Task: estimate the DFT (PBE) result for HfTiGeSi3 [C2, No. 5].
Answer: unit cell dimension a 4.997 Å, b lattice parameter 8.568 Å, c-axis length 5.059 Å, density 6.747 g/cm3, ⟨dNN⟩ 2.616 Å and angle between the a and c axes of the conventional cell 119.4 °

Q: What does DFT (PBE) give for RbAgAu6S4 [Cm] (-2% uniaxial strain along [010])?
A: The unit cell dimension a is 17.32 Å, the c-axis length is 8.692 Å, the density is 7.532 g/cm3, the shortest Ag nearest-neighbour distance is 2.487 Å, the longest Ag bond length in the first coordination shell is 2.861 Å and the average Poisson strain is 0.475 %.

Q: What does DFT (PBE) give for ordered Mg0.5Zn0.5O [P-4m2, No. 115]?
A: The unit cell dimension a is 3.284 Å, the c-axis length is 4.551 Å, the density is 4.117 g/cm3, the ⟨dNN⟩ is 1.991 Å and the shortest Zn–X distance (X any atom) is 2.011 Å.

Q: What does r2SCAN meta-GGA give for Y2Re4SiGeC2 [Amm2, No. 38] ((001)-plane biaxial strain: -3.6%)?
A: The unit cell dimension a is 7.085 Å, the b lattice parameter is 3.820 Å, the c-axis length is 11.25 Å, the density is 11.43 g/cm3, the ⟨dNN⟩ is 2.183 Å and the shortest C nearest-neighbour distance is 1.936 Å.

Q: What does DFT (PBEsol) give for a freestanding sheet of MoReS3Se (uniaxial ε = +0.75% along the shortest lattice translation)?
A: The unit cell dimension a is 3.133 Å, the b lattice parameter is 5.526 Å, the ⟨dNN⟩ is 2.399 Å, the thickness t measured between outermost atomic centres is 3.299 Å, the shortest Se nearest-neighbour distance is 2.533 Å and the longest Se bond length in the first coordination shell is 2.565 Å.

Q: What does PBE+U give for Co11CuO16 [P2/m]?
A: The unit cell dimension a is 5.785 Å, the b lattice parameter is 5.761 Å, the c-axis length is 8.161 Å and the angle between the a and c axes of the conventional cell is 90.40 °.

Task: estimate the r2SCAN meta-GGA result for LaHO2 [P2_1/m, No. 11] ((001)-plane biaxial strain: -1.5%).
Answer: unit cell dimension a 4.376 Å, b lattice parameter 3.876 Å, c-axis length 6.469 Å, density 5.432 g/cm3, ⟨dNN⟩ 1.675 Å and shortest H nearest-neighbour distance 0.967 Å
As measured, unstrained LaHO2 (monoclinic, P21/m) has a density of 5360 kg/m³.

Q: What does DFT (PBE) give for InAl2PAs2 [Imm2, No. 44] ((010)-plane biaxial strain: +2.4%)?
A: The unit cell dimension a is 4.207 Å, the b lattice parameter is 12.11 Å, the c-axis length is 5.944 Å, the density is 3.836 g/cm3, the ⟨dNN⟩ is 2.463 Å and the shortest P nearest-neighbour distance is 2.391 Å.

Q: What does PBE+U give for KNi2ZnF7 [Imma]?
A: The unit cell dimension a is 7.115 Å, the b lattice parameter is 7.394 Å and the c-axis length is 10.78 Å.

Task: estimate the DFT (PBE) result for Fe3Co2Ni [P4/mmm] (-1.5% biaxial strain in the (001) plane).
Answer: unit cell dimension a 2.823 Å, c-axis length 8.612 Å, density 8.327 g/cm3, ⟨dNN⟩ 2.452 Å, shortest Co nearest-neighbour distance 2.446 Å and longest Co bond length in the first coordination shell 2.871 Å

Q: What does DFT (PBE) give for AlIn2GaO6 [R3, No. 146] ((0001)-plane biaxial strain: -1.5%)?
A: The unit cell dimension a is 5.208 Å, the c-axis length is 14.10 Å, the density is 6.351 g/cm3, the ⟨dNN⟩ is 1.981 Å, the shortest In nearest-neighbour distance is 2.086 Å and the longest In bond length in the first coordination shell is 2.293 Å.

Task: estimate the r2SCAN+D3(BJ) result for SbGaSe2Te [C2/m, No. 12] ((100)-plane biaxial strain: +2%).
Answer: unit cell dimension a 18.92 Å, b lattice parameter 4.001 Å, c-axis length 7.071 Å, density 5.954 g/cm3, ⟨dNN⟩ 2.704 Å and shortest Se nearest-neighbour distance 2.565 Å

Task: estimate the DFT (PBEsol) result for ZnCdSeTe [P3m1, No. 156] ((11-20)-plane biaxial strain: +2%).
Answer: unit cell dimension a 4.328 Å, c-axis length 21.66 Å, density 5.559 g/cm3, ⟨dNN⟩ 2.589 Å, shortest Cd nearest-neighbour distance 2.640 Å and longest Cd bond length in the first coordination shell 2.838 Å

Task: estimate the DFT (PBEsol) result for La2TiFeO6 [P4/mmm] (at 5 GPa).
Answer: unit cell dimension a 3.840 Å, c-axis length 7.546 Å, density 7.127 g/cm3, ⟨dNN⟩ 2.040 Å and average nearest-neighbor distance at the 6-coordinate Fe site 1.903 Å

Q: What does DFT (PBEsol) give for Sr3ZrTiRuO9 [P3m1]?
A: The unit cell dimension a is 5.610 Å, the c-axis length is 6.890 Å, the density is 5.721 g/cm3, the ⟨dNN⟩ is 2.118 Å, the shortest Ru nearest-neighbour distance is 1.947 Å and the longest Ru bond length in the first coordination shell is 1.971 Å.

Q: What does DFT (PBEsol) give for EuMg2Bi2 [P-3m1, No. 164] ((0001)-plane biaxial strain: +2.4%)?
A: The unit cell dimension a is 4.880 Å, the c-axis length is 7.500 Å, the density is 6.640 g/cm3, the ⟨dNN⟩ is 3.039 Å, the shortest Bi nearest-neighbour distance is 2.962 Å and the longest Bi bond length in the first coordination shell is 3.346 Å.
Measurements on unstrained EuMg2Bi2 (P-3m1) find a = 4.772, c = 7.837 Å (173 K, diffraction).

Q: What does DFT (PBE) give for Pb3CdSn2Te6 [Amm2] (-2% biaxial strain in the (100) plane)?
A: The unit cell dimension a is 6.472 Å, the b lattice parameter is 6.327 Å, the c-axis length is 18.88 Å, the density is 7.461 g/cm3, the ⟨dNN⟩ is 3.092 Å and the shortest Te nearest-neighbour distance is 2.998 Å.

Q: What does DFT (PBEsol) give for PdNiGe [P4/nmm, No. 129]?
A: The unit cell dimension a is 3.582 Å, the c-axis length is 6.213 Å, the density is 9.902 g/cm3 and the ⟨dNN⟩ is 2.386 Å.
Measurements on it find a = 3.595, c = 6.272 Å (PbFCl type, X-ray diffraction) and a density of 9.74 g/cm³ (PbFCl type, X-ray density, X-ray diffraction).

Q: What does PBE+U give for KFeZr2F11 [C2/m]?
A: The unit cell dimension a is 9.519 Å, the b lattice parameter is 7.147 Å, the c-axis length is 7.851 Å and the angle between the a and c axes of the conventional cell is 115.6 °.

Q: What does r2SCAN meta-GGA give for Ta3W2C5 [R-3m, No. 166] ((0001)-plane biaxial strain: +1.5%)?
A: The unit cell dimension a is 3.177 Å, the c-axis length is 37.94 Å, the density is 14.57 g/cm3, the ⟨dNN⟩ is 2.216 Å, the shortest Ta nearest-neighbour distance is 2.236 Å and the longest Ta bond length in the first coordination shell is 2.245 Å.

Q: What does rev-vdW-DF2 give for Sn4AsF4Cl [Cm, No. 8] ((010)-plane biaxial strain: +2%)?
A: The unit cell dimension a is 9.717 Å, the b lattice parameter is 7.615 Å, the c-axis length is 5.920 Å, the density is 5.029 g/cm3, the ⟨dNN⟩ is 2.334 Å and the shortest Sn nearest-neighbour distance is 2.133 Å.

Task: estimate the DFT (PBE) result for Ca3TiCAs2 [P-6m2].
Answer: unit cell dimension a 3.767 Å, c-axis length 13.16 Å, density 3.389 g/cm3 and ⟨dNN⟩ 2.633 Å

Q: What does r2SCAN meta-GGA give for Ag2Cu3InSn2 [Pm, No. 6]?
A: The unit cell dimension a is 5.370 Å, the b lattice parameter is 4.186 Å, the c-axis length is 6.447 Å, the density is 8.753 g/cm3, the ⟨dNN⟩ is 2.650 Å and the angle between the a and c axes of the conventional cell is 96.81 °.

Q: What does DFT (PBE) give for lithium scandium tetrafluoride [R-3m, No. 166]?
A: The unit cell dimension a is 3.716 Å, the c-axis length is 17.23 Å, the density is 3.092 g/cm3, the ⟨dNN⟩ is 2.118 Å, the shortest F nearest-neighbour distance is 1.992 Å and the longest F bond length in the first coordination shell is 2.604 Å.

Task: estimate the r2SCAN meta-GGA result for Mg2Cd6S3Se5 [Cm, No. 8].
Answer: unit cell dimension a 28.52 Å, b lattice parameter 4.246 Å, c-axis length 7.354 Å, density 4.687 g/cm3, ⟨dNN⟩ 2.556 Å and angle between the a and c axes of the conventional cell 104.9 °

Q: What does DFT (PBEsol) give for Ti2Ta2Co5Ni [P4mm] (+1% uniaxial strain along [001])?
A: The unit cell dimension a is 2.999 Å, the c-axis length is 14.13 Å, the density is 10.60 g/cm3, the ⟨dNN⟩ is 2.523 Å, the shortest Ni nearest-neighbour distance is 2.459 Å and the longest Ni bond length in the first coordination shell is 2.561 Å.

Q: What does DFT (PBE) give for ditantalum pentoxide [Cmmm, No. 65] ((100)-plane biaxial strain: -2%)?
A: The unit cell dimension a is 3.925 Å, the b lattice parameter is 12.88 Å, the c-axis length is 3.813 Å, the density is 7.611 g/cm3, the ⟨dNN⟩ is 1.935 Å and the shortest O nearest-neighbour distance is 1.901 Å.
Experimentally, unstrained Ta2O5 (phase not stated) has a density of 8.02 g/cm³.

Q: What does DFT (PBE) give for Li2TaNbO6 [R3] (+1% biaxial strain in the (0001) plane)?
A: The unit cell dimension a is 5.241 Å, the c-axis length is 13.88 Å, the density is 5.790 g/cm3, the ⟨dNN⟩ is 1.949 Å, the shortest Ta nearest-neighbour distance is 1.915 Å and the longest Ta bond length in the first coordination shell is 2.117 Å.

Q: What does DFT (PBEsol) give for Pt3Pd3GeSi2 [Amm2, No. 38] ((001)-plane biaxial strain: -1.2%)?
A: The unit cell dimension a is 3.446 Å, the b lattice parameter is 11.18 Å, the c-axis length is 6.738 Å, the density is 13.23 g/cm3, the ⟨dNN⟩ is 2.457 Å and the shortest Pd nearest-neighbour distance is 2.380 Å.

Q: What does DFT (PBE) give for VCo2NiSi2 [Pmc2_1, No. 26]?
A: The unit cell dimension a is 3.588 Å, the b lattice parameter is 6.770 Å, the c-axis length is 5.833 Å, the density is 6.650 g/cm3 and the ⟨dNN⟩ is 2.302 Å.

Task: estimate the DFT (PBEsol) result for BiFeTa2O8 [Cm] (-1% uniaxial strain along [010]).
Answer: unit cell dimension a 12.77 Å, b lattice parameter 3.821 Å, c-axis length 6.217 Å, density 8.265 g/cm3, ⟨dNN⟩ 1.983 Å and shortest O nearest-neighbour distance 1.908 Å

Task: estimate the DFT (PBEsol) result for wurtzite magnesium telluride [P6_3mc, No. 186] ((0001)-plane biaxial strain: -3%).
Answer: unit cell dimension a 4.425 Å, c-axis length 7.617 Å, density 3.905 g/cm3, ⟨dNN⟩ 2.754 Å, shortest Mg nearest-neighbour distance 2.754 Å and longest Mg bond length in the first coordination shell 2.781 Å
Experiment gives unstrained MgTe (wurtzite, P63mc) a = 4.54, c = 7.39 Å (298 K). Experiment gives unstrained MgTe (β, wurtzite, P63mc) a density of 3.81 g/cm³.